When WSn4S10 in P-3m1 is calculated with DFT-LDA, the density of states within about 0.4 eV of the Fermi energy is 0.185 states/eV per atom.
We ran HSE06 hybrid DFT on trigonal calcium bismuth telluride Ca$_{2}$Bi$_{2}$Te$_{5}$ in P-3m1 and found that its theoretical VBM–CBM gap is 0.00 eV.
We ran PBE0@PBE on tetragonal lanthanum yttrium lutetium oxide LaYLu$_{2}$O$_{6}$ in P4/mmm (under 1.5 GPa pressure) and found that its theoretical E$_{g}$^dir is 4.809 eV.
We ran PET-OMAD-S (machine-learned potential) on ZnSnNAs in R3m and found that its cell volume per atom is 18.7 A^3/atom.
When RuNiGe2 in Pmc21 (+2.4% biaxial strain in the (001) plane) is calculated with r2SCAN meta-GGA, the theoretical VBM–CBM gap is 0.00 eV.
We ran SCAN on monteponite (cadmium monoxide) (under 4 GPa pressure) and found that its cell volume per atom is 12.7 A^3/atom. Measurements on CdO (Fm-3m) at ambient pressure find a volume of 12.95 Å³/atom (diffraction).
When a two-dimensional structure of TiSSe (ε$_{biax}$ = +1.2% in plane) is calculated with DFT-LDA, the density of states within about 0.2 eV of the Fermi energy is 0.255 states/eV per atom, the strain energy E$_{s}$ is 2.085 meV per atom and the mean in-plane 2D stress (positive = tensile) is 0.975 N/m.
We ran MACE-MPA-0 (machine-learned potential) on Suzuki phase Na$_{6}$MnCl$_{8}$ (uniaxial strain ε = +1.5% along [110]) and found that its strain energy E$_{s}$ is 0.467 meV per atom and its uniaxial stress (tension positive) is 0.407 GPa.